Simulation summary

Compound	Symmetry	System	Theory	Remark	Result	measured
orthorhombic Hf$_{2}$N$_{2}$S	Immm	free holes	HSE06 with spin–orbit coupling	-	900 K Seebeck coefficient when doped to 1e+18 carriers per cubic centimeter 622 μV/K; 900 K Seebeck coefficient when doped to 1e+19 carriers per cubic centimeter 424 μV/K; 900 K Seebeck coefficient when doped to 1e+20 carriers per cubic centimeter 230 μV/K; 900 K Seebeck coefficient when doped to 1e+21 carriers per cubic centimeter 70 μV/K	-
orthorhombic CuFeO(PO$_{4}$)	Pnma	-	r²SCAN+U and HSE06	-	centre of the most intense infrared absorption band 967 cm-1; intensity of the strongest IR band 1363 km/mol; combined IR intensity of all vibrational modes 7377 km/mol; highest infrared-active longitudinal optical mode frequency 1177 cm-1	-
orthorhombic In$_{2}$S$_{3}$ (indium(III) sulfide)	Cmc2$_{1}$	T = 300 K	r²SCAN+rVV10	-	phonon frequency at 50% of cumulative κ$_{lat}$ (grain size 100 nm) 51 cm-1; phonon frequency at 90% of cumulative κ$_{lat}$ (grain size 100 nm) 100 cm-1	-
orthorhombic CrUO$_{4}$ (chromium uranate)	Pbcn	-	r²SCAN+U and HSE06	-	highest infrared-active longitudinal optical mode frequency 732 cm-1	-
wolframite-type nickel molybdate	-	-	r²SCAN+U	-	percent expansion of the a axis for 1% volume expansion 0.38; percentage b-axis strain at 1% volumetric strain 0.36; linear strain along c (%) per 1% increase in volume 0.26	-
triclinic BaGeB$_{2}$S$_{6}$	P1	T = 600 K	r2SCAN meta-GGA	-	lattice heat conductivity 1.7 W/(m K); lattice thermal conductivity κ$_{l}$ in the absence of isotopic disorder 1.7 W/(m K); lattice thermal conductivity of a polycrystal with 100 nm grains 1.3 W/(m K); phonon thermal diffusivity D$_{ph}$ 0.86 mm²/s; isochoric volumetric heat capacity 1.96 MJ/(m³ K); heat-capacity-weighted relative anharmonic linewidth (% of phonon frequency) 2.7	-
Hg3BeTe4	P-43m	-	r²SCAN+rVV10	-	average second-order on-site IFC of Hg atoms 66 N/m; average second-order on-site IFC of Be atoms 80 N/m; average second-order on-site IFC of Te atoms 110 N/m	-
Ba	Im-3m	-	r2SCAN meta-GGA	-	average second-order on-site IFC of Ba atoms 22 N/m	-
rhombohedral MgHgSe$_{2}$	R3m	-	r²SCAN+rVV10	-	percent expansion of the a axis for 1% volume expansion 0.32; linear strain along c (%) per 1% increase in volume 0.37	-
hexagonal Al$_{5}$C$_{3}$N	P6$_{3}$/mmc	-	r2SCAN meta-GGA	without LO-TO splitting	highest-frequency Γ mode without LO–TO splitting 860 cm-1	Al5C3N (P63mc): highest zone-centre phonon 855 cm⁻¹ (powder, Raman backscattering)
Ba4Ga6O12S	I-43m	-	r2SCAN meta-GGA	-	root-mean-square displacement of Ba along one axis at 0 K 0.041 angstrom; root-mean-square displacement of Ga along one axis at 0 K 0.039 angstrom; root-mean-square displacement of O along one axis at 0 K 0.065 angstrom; root-mean-square displacement of S along one axis at 0 K 0.061 angstrom	-
monoclinic GeSiS$_{3}$	P2$_{1}$/c	conduction electrons	HSE06 with spin–orbit coupling	-	900 K Seebeck coefficient when doped to 1e+18 carriers per cubic centimeter -580 μV/K; 900 K Seebeck coefficient when doped to 1e+19 carriers per cubic centimeter -383 μV/K; 900 K Seebeck coefficient when doped to 1e+20 carriers per cubic centimeter -197 μV/K; 900 K Seebeck coefficient when doped to 1e+21 carriers per cubic centimeter -63 μV/K	-
hexagonal YbNiAl	P$\bar{6}$2m	-	r2SCAN meta-GGA	-	plasma energy ħω_p along a 2.6 eV; plasma energy along the c axis 3.9 eV	-
CaGaAlSe4	P4/nbm	holes	HSE06 with spin–orbit coupling	-	600 K Seebeck coefficient when doped to 1e+18 carriers per cubic centimeter 670 μV/K; 600 K Seebeck coefficient when doped to 1e+19 carriers per cubic centimeter 472 μV/K; 600 K Seebeck coefficient when doped to 1e+20 carriers per cubic centimeter 277 μV/K; 600 K Seebeck coefficient when doped to 1e+21 carriers per cubic centimeter 102 μV/K	-
monoclinic Cu$_{2}$ZnSiTeS$_{3}$	Cm	conduction electrons	r²SCAN with spin–orbit coupling	-	300 K Seebeck coefficient when doped to 1e+18 carriers per cubic centimeter -324 μV/K; 300 K Seebeck coefficient when doped to 1e+19 carriers per cubic centimeter -156 μV/K; 300 K Seebeck coefficient when doped to 1e+20 carriers per cubic centimeter -71 μV/K	-
trigonal ScGaTeO$_{6}$	P$\bar{3}$1c	T = 300 K	r2SCAN meta-GGA	-	grain-interior phonon thermal conductivity parallel to a at 100 nm grain size 7.2 W/(m K); single-grain lattice thermal conductivity κ$_{l}$ (b axis, 100 nm grain) 7.2 W/(m K); κ$_{L}$ along c in a single 100 nm grain 5.7 W/(m K)	-